In2Te3 (indium(III) telluride) (No. 44)
functional: HSEsol
theoretical minimum direct band gap: 0.744 eV
experiment: In2Te3 (F-43m): smallest direct gap 1.14 eV (298 K)

BN (boron nitride) (No. 42)
functional: r2SCAN+rVV10
remark: without LO-TO splitting
top zone-centre optical mode: 1364 cm-1
experiment: BN (hexagonal, AA' stacking, P63/mmc): highest zone-centre phonon 1366 cm⁻¹ (Raman spectroscopy)

CaCuO2 (P4/mmm), +2.4% biaxial strain in the (001) plane
functional: PW91
theoretical VBM–CBM gap: 0.0 eV
experiment: unstrained CaCuO2 (P4/mmm): band gap 1.5 eV

TiWN2 (No. 156)
functional: DFT (PBEsol)
DOS within ~0.2 eV of E_F: 0.224 states/eV per atom
avg. Fermi velocity v_F: 2.538 10⁵ m/s

Fe2AlB2 (Cmmm), +0.8% biaxial strain in the (001) plane
functional: DFT (PBE)
theoretical VBM–CBM gap: 0.0 eV
experiment: unstrained Fe2AlB2 (Cmmm): band gap 0 eV (metallic, no gap)

sulvanite-type Cu3TaSe4 (P-43m), -1.5% uniaxial strain along [111]
functional: DFT (PBE)
remark: doubtful
longitudinal stress in uniaxial tension (+) or compression (−): -0.737 GPa

SnGe (No. 186), [0001] axis strained uniaxially by -1.2%
functional: DFT-LDA
lowest zone-center optical phonon frequency (negative if imaginary): 39.04 cm-1

ZnTe (F-43m), +0.75% biaxial strain in the (001) plane
functional: DFT (PBE)
theoretical minimum direct band gap: 0.994 eV
experiment: unstrained ZnTe (sphalerite, F-43m): band gap 2.2 eV